DFT results

With LDA, we obtain for BiIn2 [P63/mmc, #194] a B_0 of 48 GPa. Calculations on Mg3NF3 [Pm-3m] with r²SCAN yield an E_form of -2.84 eV per atom. With r²SCAN+rVV10, we obtain for a (010)-oriented surface of wurtz-kesterite CZSiS an electron affinity χ from a semilocal functional of 3.26 eV and an ionization energy (IE) calculated with a semilocal XC functional of 5.42 eV. With r²SCAN, we obtain for Pt3Tm [Pm-3m, #221] a cell volume per atom of 16.7 Å^3/atom. Measurements on it find a volume of 16.48 Å³/atom (diffraction). With r²SCAN, we obtain for Al6Cu3Fe [P3m1, #156] a maximum local magnetic moment of 1.17 Bohr magnetons, a volume magnetization μ_0M of 0.00 T, a magnitude of the spin polarisation P at the Fermi energy of 0.00 % and an energetic preference for ferromagnetism over the lowest-lying alternative ordering of -22 meV per magnetic atom. With r²SCAN, we obtain for Cu2MgSiTeSe3 [Pmn21] (remark: no self-trapped carrier was found) a self-trapping energy of the hole polaron of 0.00 eV. With the study of a defect in DD-RSH-CAM (with r²SCAN's lattice and size correction), we obtain for nickel in an interstitial position in 8H-carborundum a depth of the defect donor level below the conduction band edge (DD-RSH-CAM functional) of 1.11 eV and a DD-RSH-CAM energy separation between the deepest defect level and the nearer of the VBM and CBM of 1.11 eV. With r²SCAN+rVV10, we obtain for PtNi7Si8 [P-1, #2] a B_0 of 187 GPa. With r²SCAN, we obtain for AgMg11Ba [C2/m, #12] a theoretical density of 2.67 g/cm3, an E_compound − E_competing phases of 17 meV/atom, an E_coh of 1.90 eV per atom and an electronic density of states at the Fermi level N(E_F) of 0.45 per eV per atom. With HSE06, we obtain for Zr8O2N3 [R-3m] a theoretical band gap E_g of 0.00 eV. Calculations on Co3Nb2Si Laves phase with r²SCAN (remark: the magnetic order is undecided) yield a magnetic moment per atom of 0.00 μB per atom. Calculations on the (02-23) surface of Ti2Nb3Mo4 [P-3m1] with r²SCAN yield a specific surface energy of 2.76 J m-2. With r²SCAN, we obtain for LaCo2GeN [Cmcm] a magnetic moment per atom of 0.00 μB per atom. With r²SCAN, we obtain for a (201)-oriented surface of InNi2Y2 [P4/mbm, #127] (non-spin-polarized) a specific surface energy of 1.19 J m-2. With r²SCAN, we obtain for the (010) surface of KNaBi2Ti4O12 [Amm2] a specific surface energy of 1.06 J m-2. Calculations on a neutral palladium-site vacancy in Pt4Pd5Mg2 [P-1, #2] (at the Pd-rich extreme) with r²SCAN yield a formation energy E_f of 1.03 eV. With r²SCAN, we obtain for the (150) surface of Zr2Zn2In [Cmmm] a workfunction of 4.29 eV. Calculations on a (101)-oriented surface of V3TaC [Pnma, #62] with PBEsol yield a workfunction of 3.88 eV. With HSE06+TS (on r²SCAN+rVV10's structures, with its gain from restacking), we obtain for Sn2SrO3 [Pcca, #54] (scheme: MBD-FI, parts: layers) an E_exf (HSE06+TS) of 24.0 meV/Å^2. Calculations on diamond-cubic germanium [Fd-3m, #227] with r²SCAN+rVV10 yield a weighted surface energy of the Wulff shape of 1.277 J m-2, a flatness of the equilibrium crystal habit of 1, an equilibrium crystal shape (ECS) elongation of 1, a sphericity (Wulff construction) of 0.98 and a formation energy E_f of 5 nm NPs of 0.220 eV per atom. Experimentally, it has a surface energy of 1.06 J/m² ({111} implied). With r²SCAN+D4, we obtain for Th2CI3 [Pbcn, #60] a cell volume per atom of 36.0 Å^3/atom. With r²SCAN+DMFT at 600 K with a fixed double counting, paramagnetic, we obtain for GaCoMn [I4mm, #107] (double counting: fixed, kelvin: 600) a paramagnetic DMFT band gap of 0.0 eV, a largest dynamically screened local magnetic moment along a single axis in the paramagnetic phase (DMFT) of 3.16 Bohr magnetons and a largest equal-time local moment ⟨m_z²⟩^(1/2) from dynamical mean-field theory (DMFT) of 3.41 Bohr magnetons. With r²SCANh, we obtain for Si19Te8 [R3c, #161] a theoretical band gap E_g of 1.56 eV. With r²SCAN+rVV10, we obtain for a neutral selenium-site vacancy in Ga2Hg5Se8 [I-4m2, #119] a vacancy-induced change in total magnetic moment of 0.00 Bohr magnetons. Calculations on TiAgLaO4 [P4/nmm, #129] with r²SCAN yield a r2SCAN high-frequency relative permittivity of 5.27. With r²SCAN, we obtain for KTP-type RbSnO5As a theoretical band gap E_g of 3.09 eV. Calculations on a (10-10)-oriented surface of Zn2SrN2 [P-3m1, #164] with r²SCAN yield a specific surface energy of 0.95 J m-2. With HSE06, we obtain for La2BaO4 [Fd-3m, #227] a cell volume per atom of 20.5 Å^3/atom. With r²SCAN, we obtain for CsTaWO6 [Ima2] a magnetic moment per atom of 0.00 μB per atom. With G₀W₀@r²SCAN, before the exciton, we obtain for Nb2Ba5O10 [Cmc21, #36] a theoretical G₀W₀ quasiparticle gap (excitonic effects neglected) of 4.66 eV. With r²SCAN+rVV10, we obtain for Al2InPd3Y3 [Amm2, #38] an E_form of -0.89 eV per atom. Calculations on FeSi3 [P21/m, #11] with a learned potential, on slabs that it relaxed and DFT didn't yield an area-weighted surface energy of the Wulff shape (MLIP-relaxed slabs, no DFT relaxation) of 1.82 J m-2, a surface area share of the dominant form in the equilibrium morphology (slabs relaxed by ML potential, not DFT) of 20 %, a flatness of the Wulff polyhedron based on surface slabs relaxed only with a machine-learned force field of 1.01, an elongation of the Wulff polyhedron based on surface slabs relaxed by a machine-learned force field instead of DFT of 1.05 and a Wulff shape sphericity (MLIP-relaxed slabs, no DFT relaxation) of 0.96.